rev-vdW-DF2 predicts that monoclinic TiPtTe4 (space group P2/m, #10) (at a pressure of 2 GPa) has a density of states within about 0.2 eV of the Fermi energy of 0.645 states/eV per atom. TPSS predicts that cubic Au3SO4F (space group P-43m, #215) has a density of states within about 0.2 eV of the Fermi energy of 0.442 states/eV per atom. HSE12s gives hexagonal ZrN (space group P-62m, #189) a density of states within about 0.2 eV of the Fermi energy of 0.485 states/eV per atom. PBEsol+U gives tetragonal CeSc2In3 (space group P4/mmm, #123) a density of states within about 0.2 eV of the Fermi energy of 1.634 states/eV per atom. DFT (LDA) gives TaWIrPt5 (space group Amm2) a density of states within about 0.2 eV of the Fermi energy of 0.660 states/eV per atom. DFT (LDA) gives Hf2TlC (space group P63/mmc) a density of states within about 0.2 eV of the Fermi energy of 0.255 states/eV per atom. DFT-r2SCAN predicts that tetragonal Cu2CrGeSe4 (space group I-42m, #121) ((001)-plane biaxial strain: +3%) has a density of states within about 0.2 eV of the Fermi energy of 0.224 states/eV per atom, a spin polarization near the Fermi level of 99.37 % and a largest on-site spin moment of 3.746 Bohr magnetons. TM predicts that monoclinic LaPd4Al3 (space group C2/m, #12) ((0001)-plane biaxial strain: +2%) has a density of states within about 0.2 eV of the Fermi energy of 0.530 states/eV per atom. HSEsol gives cubic Ta6NiAl (space group Pm-3, #200) a density of states within about 0.2 eV of the Fermi energy of 1.040 states/eV per atom, a polycrystalline shear modulus in the Voigt-Reuss-Hill approximation of 84.45 GPa, a Hill Young's modulus E_H of 223.3 GPa, a stiffness matrix element C11 of 390.1 GPa, a stiffness matrix element C12 of 119.0 GPa and a stiffness matrix element C44 of 60.92 GPa. DFT-r2SCAN gives tetragonal Mo5Ni4 (space group I4/mmm, #139) (under uniaxial strain of +2% in the [110] direction) a density of states within about 0.2 eV of the Fermi energy of 0.919 states/eV per atom, a strain energy per atom of 2.578 meV atom⁻¹ and a uniaxial stress (tension positive) of 2.966 GPa. DFT-PBEsol gives Sc4TaCd5 (space group P4/mmm) a density of states within about 0.2 eV of the Fermi energy of 0.946 states/eV per atom, a polycrystalline shear modulus in the Voigt-Reuss-Hill approximation of 29.47 GPa, a Hill Young's modulus E_H of 79.28 GPa, a stiffness matrix element C11 of 90.60 GPa, a stiffness matrix element C12 of 79.31 GPa and a stiffness matrix element C13 of 82.48 GPa. optPBE-vdW predicts that monoclinic GeMnSe4 (space group C2/m, #12) has a density of states within about 0.2 eV of the Fermi energy of 0.389 states/eV per atom, a spin polarization near the Fermi level of -4.03 % and a largest on-site spin moment of 2.816 Bohr magnetons. rSCAN predicts that trigonal NiCu (space group P3m1, #156) (at a pressure of 8 GPa) has a density of states within about 0.2 eV of the Fermi energy of 0.947 states/eV per atom, an average Fermi velocity of 3.071 10⁵ m/s, a spin polarization near the Fermi level of -66.49 % and a largest on-site spin moment of 0.619 Bohr magnetons. r²SCAN+rVV10 gives monoclinic VReSe3Te (space group Pm, #6) a density of states within about 0.2 eV of the Fermi energy of 0.341 states/eV per atom. PBEsol+SOC gives Ba2PrRuO6 (space group P4/mmm) a density of states within about 0.2 eV of the Fermi energy of 0.605 states/eV per atom, a largest on-site spin moment of 1.124 Bohr magnetons and a largest magnitude of the atomic orbital moment μ_L of 0.540 Bohr magnetons. In experiments on Ba2PrRuO6 (P21/c), the ordered moment is 2.2 μB (powder, for Pr, 7 K, neutron diffraction). DFT-PBEsol gives monoclinic Mo2WRu4Co (space group C2/m, #12) (using the Nb2WRu4Co cell parameters) a density of states within about 0.2 eV of the Fermi energy of 0.912 states/eV per atom and a largest on-site spin moment of 0.000 Bohr magnetons. DFT (LDA) predicts that cubic ZrAuF6 (space group Fm-3m, #225) has a density of states within about 0.2 eV of the Fermi energy of 0.735 states/eV per atom. N12 gives tetragonal Rh5Cu4 (space group I4/mmm, #139) a density of states within about 0.2 eV of the Fermi energy of 1.605 states/eV per atom. DFT-PBEsol gives NiCu4Al5 (space group P3m1) a density of states within about 0.2 eV of the Fermi energy of 0.369 states/eV per atom. DFT-PBEsol gives Ta7Ir (space group Pm-3) a density of states within about 0.2 eV of the Fermi energy of 0.850 states/eV per atom, a polycrystalline shear modulus in the Voigt-Reuss-Hill approximation of 94.23 GPa, a Hill Young's modulus E_H of 249.3 GPa, a stiffness matrix element C11 of 397.5 GPa, a stiffness matrix element C12 of 153.2 GPa and a stiffness matrix element C44 of 79.12 GPa. DFT-r2SCAN gives trigonal Cr6Al2O (space group P-3m1, #164) a density of states within about 0.2 eV of the Fermi energy of 0.772 states/eV per atom. MS-B86bl gives Co3NiAl4 (space group Im-3m) a density of states within about 0.2 eV of the Fermi energy of 0.372 states/eV per atom, a spin polarization near the Fermi level of 51.48 % and a largest on-site spin moment of 0.580 Bohr magnetons. DFT-r2SCAN gives monoclinic Ca3RuO6 (space group C2/m, #12) a density of states within about 0.2 eV of the Fermi energy of 0.361 states/eV per atom, a spin polarization near the Fermi level of 100 % and a largest on-site spin moment of 1.457 Bohr magnetons. vdW-DF3-opt2 predicts that orthorhombic HfVNi4Si4 (space group Cmmm, #65) has a density of states within about 0.2 eV of the Fermi energy of 0.691 states/eV per atom.